Simulation summary

Task: estimate the rev-vdW-DF2 result for C [R-3m] (-3% biaxial strain in the (0001) plane).
Answer: energy relative to the unstrained cell 67.91 meV/atom and mean in-plane stress, positive in tension -42.82 GPa

Q: What does PBEsol give for Al4PAs3 [I-42m]?
A: The formation energy is -0.47 eV per atom.

Q: What does PBEsol give for Cu3Au-type NbIr3?
A: The bulk modulus is 347 GPa.

Q: What does SCAN give for K2PdBr4 [P4/mmm] (+2% uniaxial strain along [001]) (remark: doubtful)?
A: The hole mass (harmonic mean over directions) is 3.498 m_e.

Q: What does GFN1-xTB (tight binding) give for BN [P-6m2] (biaxial ε_∥ = -2%, (0001) plane)?
A: The calculated band gap is 4.13 eV.
In experiments on unstrained BN (P-6m2), the optical gap is 6.04 eV (deep-UV cryogenic micro-photoluminescence of the exciton).

Task: estimate the AM05 result for Al [Fm-3m].
Answer: density of states within about 0.4 eV of the Fermi level 0.391 states/eV per atom, Drude plasma energy (mean over directions) 12.40 eV and resistivity times mean free path, ρλ (mean over directions) 5.024 10⁻¹⁶ Ω m²
Experimentally, it has a plasma energy of 12.5 eV (298 K, intraband Drude strength, optical) and a product of resistivity and mean free path of 7.6 10⁻¹⁶ Ω m² (single crystal, by Fuchs' model, residual resistivity against thickness).

Q: What does PBEsol give for Ta2HfC3 [I4/mmm] (in the unit cell of Ta2NbC3)?
A: The resistivity times mean free path, ρλ (along c) is 8.629 10⁻¹⁶ Ω m².

Q: What does PET-MAD-S 1.6 (machine-learned potential) give for HfWMoC2 [R3m] (remark: without LO-TO splitting)?
A: The highest zone-center phonon is 571 cm⁻¹.